Simulation summary

Within PBEsol, westerveldite (FeAs) (-1.5% biaxial strain in the (001) plane) is found to have a volume of 12.7 Å³ per atom. As measured, unstrained FeAs (Pnma) has a volume of 13.82 Å³/atom (diffraction). Within PBE, Y2GeO5 (space group C2/c) (-0.8% biaxial strain in the (001) plane) is found to have an energy relative to the unstrained cell of 1.213 meV/atom and a mean in-plane stress, positive in tension of -1.543 GPa. the Ag-In-Sn compound Ag$_5$In$_4$Sn (space group Cm) (+1% biaxial strain in the (010) plane) was studied in PBEsol, where its density of states within about 0.2 eV of the Fermi level equals 0.327 states/eV per atom and its mean in-plane stress, positive in tension equals 0.746 GPa. Within PBE, BiTaC2 (space group P63mc) (on the lattice of BiVC2) is found to have a computed smallest direct gap of 1.120 eV. Within LDA, thallium lithium indium chloride (Tl$_2$LiInCl$_6$) (space group P$\bar{3}$m1) (at 2 GPa) is found to have a volume of 22.2 Å³ per atom. ScVSi$_2$S$_2$ (space group P4mm) was studied in PBE, where its lattice constant a equals 3.451 Å, its lattice constant c equals 7.776 Å, its density equals 3.875 g/cm³ and its mean distance to the nearest neighbour equals 2.530 Å. Cr3Si-type V$_3$As (+1.5% biaxial strain in the (110) plane) was studied in PET-OMat-S (machine-learned potential) (remark: without LO-TO splitting), where its highest zone-center phonon frequency equals 266 cm⁻¹. the Bi-Pd compound BiPd (space group Cmc2$_1$) (+1% uniaxial strain along [100]) was studied in LAK, where its computed band gap equals 0.00 eV. When unstrained BiPd (orthorhombic, Cmc21) is measured, the band gap is 0 eV (a metal, no gap). barium zirconium titanium oxide (Ba$_2$ZrTiO$_6$) (space group Fm$\bar{3}$m) (at 5 GPa) was studied in PET-OMat-S+D3(BJ) (machine-learned potential), where its volume equals 13.4 Å³ per atom. Sn$_2$Si$_5$Ge$_7$ (space group Imm2) (Imm2 order with 48% unlike pairs) was studied in PET-OMAD-S (machine-learned potential), where its formation energy equals 0.04 eV per atom. bismuth aluminum oxide (BiAlO$_3$) (space group I4/mcm) (on the lattice of InAlO3) was studied in r²SCAN, where its mean electron effective mass equals 0.24 electron masses. Within PBE+U, lanthanum nickel lead oxide (La$_3$NiPbO$_8$) (space group Cmcm) is found to have a largest spin moment on one atom of 2.040 μB. calcium tungsten oxide (Ca$_3$WO$_6$) (space group R$\bar{3}$) was studied in PBEsol, where its formation energy equals -2.89 eV per atom. When Ca3WO6 (P21/c) is measured, the formation enthalpy is -2930 kJ/mol (298 K, thermochemical tables). Within PBE, lead tin selenide (Pb$_2$SnSe$_4$) (space group Ama2) is found to have a density of 6.498 g/cm³, a mean distance to the nearest neighbour of 2.709 Å, a lattice constant a of 10.47 Å, a lattice constant b of 10.77 Å, a lattice constant c of 7.696 Å and a mean distance from the Se site to its first shell of neighbours of 2.575 Å. Within r²SCAN, TaCr2 (space group P63/mmc) (at 20 GPa) (remark: without LO-TO splitting) is found to have a highest zone-center phonon frequency of 444 cm⁻¹. Na2BiSbO4 (space group P1) was studied in PBE, where its formation energy equals -1.41 eV per atom. Within RPBE, the Ag-Tl compound AgTl (space group P4/mmm) is found to have a density of states within about 0.2 eV of the Fermi level of 0.361 states/eV per atom. Within LDA, Hg$_2$SSe (space group P3m1) is found to have a volume of 26.4 Å³ per atom. Within Tersoff (force field), GeSi9 (space group R3m) (+1% uniaxial strain along [1-100]) is found to have a volume of 20.4 Å³ per atom. Within SevenNet-0 (machine-learned potential), cadmium zinc gallium oxide (CdZnGa$_4$O$_8$) (space group F$\bar{4}$3m) is found to have a formation energy of -1.73 eV per atom. Within PBEsol, a sheet of palladium niobium telluride (PdNb$_2$Te$_6$) is found to have a density of states within about 0.2 eV of the Fermi level of 0.303 states/eV per atom. Ga2AlAs3 (space group I-4m2) was studied in PBE0@PBE, where its computed band gap equals 1.94 eV. Within LAK, lead zirconium oxide (PbZrO$_3$) (space group Amm2) (+0.8% biaxial strain in the (001) plane) is found to have a hole mass (harmonic mean over directions) of 0.664 m_e, an energy relative to the unstrained cell of 1.442 meV/atom and a mean in-plane stress, positive in tension of 2.091 GPa. LaCu2AlO4 (space group C2/m) (at 10 GPa) was studied in PBEsol, where its mean electron effective mass equals 0.51 electron masses.